RPBE+D3 predicts that Al4SeS3 (space group P-3m1) (P-3m1 order with 17% unlike pairs) has a volume per atom of 22.8 Å³/atom.
DFT (PBEsol) predicts that EuPd2Sn2 (space group P4/nmm) (+0.75% biaxial strain in the (100) plane) has a volume per atom of 22.1 Å³/atom.
DFT-LDA gives monoclinic zirconium dioxide (space group P2$_1$/c, No. 14) ((010) biaxial strain, ε = -2.25%) a unit cell dimension a of 4.948 angstrom, a b lattice parameter of 5.243 angstrom, a cell length c of 5.108 angstrom, a theoretical density of 6.263 g/cm3, a largest Zr–ligand distance in the first coordination shell of 2.198 angstrom and a perpendicular strain ε$_⊥$ along the (010) normal of 1.626 %. Experiment gives ZrO2 (P21/c) a = 5.148, b = 5.203, c = 5.316 Å (on the paper's own axes). Experiment gives unstrained ZrO2 (α, P21/c) a density of 5.68 g/cm³.
WC predicts that graphite (carbon) (space group P6$_3$/mmc, No. 194) (remark: doubtful: it includes the strain energy of another functional's geometry) has a total energy with respect to the diamond structure of -36.62 meV/atom.
DFT (PBEsol) predicts that cristobalite-type boron phosphate has a computed minimum direct energy gap of 7.488 eV.
DFT (PBE) predicts that cubic BaZrO3 (space group Pm-3m) (+2.4% biaxial strain in the (110) plane) has a minimum optical phonon frequency ω$_{min}$ at the Γ point (imaginary modes negative) of 29.47 cm^-1.
DFT (PBE) predicts that YSc$_2$InN$_4$ (space group P4/mmm, No. 123) has a unit cell dimension a of 3.316 angstrom, a cell length c of 9.290 angstrom, a theoretical density of 5.683 g/cm3 and a mean distance to the closest neighbouring atom of 2.290 angstrom.
DFT (PBEsol) gives AuBiSn$_2$O$_6$ (space group Pmm2, No. 25) a volume per atom of 13.9 Å³/atom.
r2SCAN meta-GGA gives PbFe$_2$ZrO$_6$ (space group R3, No. 146) a computed minimum direct energy gap of 1.583 eV.
SevenNet-l3i5 (machine-learned potential) gives Co$_3$PdSi$_8$ (space group Cmmm, No. 65) an E$_f$ of -0.43 eV atom⁻¹.
PET-OMAD-S (machine-learned potential) gives TiNbN2 (space group I41/amd) a total-energy difference E − E_C2/m of 1.51 meV/atom.
DFT (PBE) predicts that a sheet of FeNbSe4 has a mean distance to the closest neighbouring atom of 2.454 angstrom, a height difference Δz between the highest and lowest atoms of 3.381 angstrom, a unit cell dimension a of 3.419 angstrom, a b lattice parameter of 5.638 angstrom and a mean distance d$_{avg}$ of the 6 nearest atoms from the Nb site of 2.577 angstrom.